DFT results

[PET-MAD-S 1.6 (machine-learned potential)] InSb (indium antimonide), +0.5% axial strain in the [111] direction (remark: without LO-TO splitting): highest Γ-point phonon frequency = 175 cm^-1 [experiment: unstrained InSb (zinc blende, F-43m): highest zone-centre phonon = 180 cm⁻¹ (Raman spectroscopy)]
[DFT (PBE)] orthorhombic CoNiGeSi in Pmn2₁, #31, -3.6% biaxial strain parallel to (001), zero out-of-plane strain: calculated energy gap = 0.00 eV
[TPSS] Pt (platinum): compression modulus = 273 GPa [experiment: bulk modulus = 278 GPa (compressibility)]
[DFT (PBEsol)] alpha-LiGaO2 in R-3m, -0.5% uniaxial strain along [0001]: mean atomic volume = 8.8 Å^3/atom [experiment: unstrained LiGaO2 (Pna21): volume = 10.75 Å³/atom (diffraction)]
[PBE+D3(BJ)] trigonal NbW₃S₇Se in P3m1, #156: lattice parameter along the a axis = 3.203 Å, unit-cell edge length c = 24.23 Å, crystal density = 7.310 g/cm3, average nearest-neighbor distance = 2.432 Å, minimum distance from S to its nearest neighbors = 2.408 Å, d_max from S to its first coordination shell = 2.445 Å
[vdW-DF-cx] SnPt₂S₂Te₃Se, 2D sheet, uniaxially strained by -2.4% along a shortest lattice vector: effective mass of electrons = 0.81 m_0
[r2SCAN meta-GGA] monoclinic MoPAs in Cm, #8, +0.8% axial strain in the [100] direction: lattice parameter along the a axis = 8.869 Å, cell length b = 3.245 Å, unit-cell edge length c = 7.629 Å, crystal density = 7.032 g/cm3, average nearest-neighbor distance = 2.463 Å, minimum distance from Mo to its nearest neighbors = 2.482 Å
[DFT (PBEsol)] MnFe2NiB2 in Cmm2: net spin moment = 0.71 μB/atom
[rigid-ion Morse (force field)] alpha-dicalcium silicate in P3̄m1, #164: mean atomic volume = 13.2 Å^3/atom [experiment: Ca2SiO4 (P21/c): volume = 14.02 Å³/atom (298 K, diffraction)]
[r2SCAN meta-GGA] AlCu in P-1: DOS near EF (about ±0.2 eV) = 0.201 states/eV per atom
[DFT-LDA] orthorhombic Sc₃RuIr₂P₃ in Amm2, #38, +2% biaxial strain parallel to (010), zero out-of-plane strain: DOS near EF (about ±0.2 eV) = 0.519 states/eV per atom, strain energy per atom = 16.82 meV per atom, average in-plane normal stress (+ tensile, − compressive) = 8.768 GPa
[PBE+D3] GaP (gallium phosphide), (001) biaxial strain, ε = +1.6%: strain energy per atom = 4.177 meV per atom, average in-plane normal stress (+ tensile, − compressive) = 2.006 GPa